B2 Ca1 Hf1 O6 (R-3c, no. 167), ε_biax = -1.2% in the (0001) plane / SevenNet-0 (machine-learned potential) / volume: 11 Å³/atom
Al1 Au2 Zr1 (Immm, no. 71) / PBEsol / density of states within about 0.4 eV of the Fermi level: 0.350 states/eV per atom
K1 N3 (R-3m, no. 166) / PBEsol / volume: 20 Å³/atom; vs observed: K1 N3 (I4/mcm): volume 16.62 Å³/atom (diffraction)
rock-salt ZrC (Fm-3m), -2% uniaxial strain along [111] / rev-vdW-DF2 / density of states within about 0.2 eV of the Fermi level: 0.151 states/eV per atom / mean Fermi velocity: 5.399 10⁵ m/s / energy relative to the unstrained cell: 6.265 meV/atom / uniaxial stress, positive in tension: -7.707 GPa
Cr4 La4 S1 Se1 (C2/m, no. 12) / r2SCAN+rVV10 (remark: not the ground state; doubtful) / volume: 23 Å³/atom
BaCu3O4 (Cmmm), +1% biaxial strain in the (010) plane / PET-OMat-S (machine-learned potential) / lowest optical phonon at the zone centre (negative if imaginary): 95.06 cm⁻¹
Ag1 Au1 V10 (C2/m, no. 12) / PBEsol / volume: 14 Å³/atom
GaSbAs2 (R-3m), on the lattice of GaAlAs2 / LDA+SOC / density of states within about 0.2 eV of the Fermi level: 0.293 states/eV per atom / mean Fermi velocity: 13.12 10⁵ m/s
In3Al5P6As2 (R3m) / r2SCAN (remark: without LO-TO splitting) / top optical phonon: 467 cm-1
As2 Nb5 P3 (P-6m2, no. 187) / LDA / energy of formation: -0.9 eV/atom
Rb2AcBiS4 (P2/m), at 4 GPa / HSE06 / calculated smallest direct gap: 2.931 eV
Ge2 Si1 (P-3m1, no. 164), ε_biax = -0.75% in the (0001) plane / r2SCANh / calculated band gap: 1.0 eV